First-principles data

monoclinic AgCNS (C2/c) (at a pressure of 12 GPa) was studied in r2SCAN (remark: without LO-TO splitting), where its highest optical phonon frequency at Γ equals 2223 1/cm. As measured, AgCNS (C2/c) at ambient pressure has a highest zone-centre phonon of 2150 cm⁻¹ (powder, Raman).
rhombohedral In4AlNSb4 (R3m) was studied in PBEsol (remark: without LO-TO splitting), where its highest optical phonon frequency at Γ equals 495 1/cm.
triclinic MnIn2S2Se2 (P1) was studied in PBEsol (remark: without LO-TO splitting), where its highest optical phonon frequency at Γ equals 306 1/cm.
Ca2MgNBi (P4/mmm) was studied in PBEsol (remark: without LO-TO splitting), where its highest optical phonon frequency at Γ equals 411 1/cm.
Within PET-OMAD-S (machine-learned potential), orthorhombic ordered W0.5Mo0.5Pt (Pmmm) (remark: without LO-TO splitting) is found to have a highest optical phonon frequency at Γ of 198 1/cm.
Within PBEsol, tetragonal MgPt2In (I4/mmm) (remark: without LO-TO splitting) is found to have a highest optical phonon frequency at Γ of 289 1/cm.
Within r2SCAN+D3(BJ), rhombohedral Sn3TeSe8 (R-3m) (remark: without LO-TO splitting) is found to have a highest optical phonon frequency at Γ of 249 1/cm.
Within PET-OMat-S (machine-learned potential), tetragonal HfTiMoAg (P4mm) (remark: without LO-TO splitting) is found to have a highest optical phonon frequency at Γ of 271 1/cm.